Simulation summary

- rhombohedral BiNaO6Zr2 [R3, #146]: DFT-r2SCAN volume 13.7 Å³ per atom
- willemite-II Si3N4 [I-43d]: DFT-PBEsol volume 9.6 Å³ per atom [experiment: Si3N4 (P63/m): volume 10.40 Å³/atom (295 K, diffraction)]
- rhombohedral AsILuRb [R3m, #160]: PBE+D3(BJ) compression modulus 31 GPa
- ilmenite-type zinc metatitanate: LAK calculated lowest direct bandgap 3.681 eV [experiment: band gap 3.1 eV]
- K2CoTe2O6 [C2/m]: PBE+U highest spin moment of any atom 2.740 μB
- rock-salt SrSe [Fm-3m]: GW (G0W0 from LDA) calculated lowest direct bandgap 4.046 eV [experiment: smallest direct gap 4.47 eV (single crystal, optical spectra)]
- cubic AlGa3P4 [P-43m, #215], +2.4% biaxial strain in the (001) plane: GW (G0W0 from PBEsol) calculated lowest direct bandgap 1.763 eV
- Ta2O5 [Cm]: HSE06@PBE calculated band gap 5.06 eV [experiment: Ta2O5 (phase not stated): band gap 4.1 eV (approximate value)]
- monoclinic AlGaIn4Sb6 [Cm, #8]: DFT-PBEsol heat of formation -0.07 eV per atom
- cubic MoTa [Pm-3m, #221], on the lattice of WMo: DFT-PBEsol density of electronic states g(E) within roughly 0.2 eV on either side of the Fermi level 0.521 states/eV per atom, mean Fermi velocity ⟨vF⟩ 8.958 10⁵ m/s
- tetragonal Co5NiTi4 [P4/mmm, #123], +1% biaxial strain in the (110) plane, other dimensions held: DFT-PBEsol avg. NN distance rNN 2.491 Å, shortest Co nearest-neighbour distance 2.451 Å, maximum distance from Co to its first-shell neighbors 2.997 Å
- orthorhombic Al2Ni [Immm, #71]: DFT-PBE volume 13.5 Å³ per atom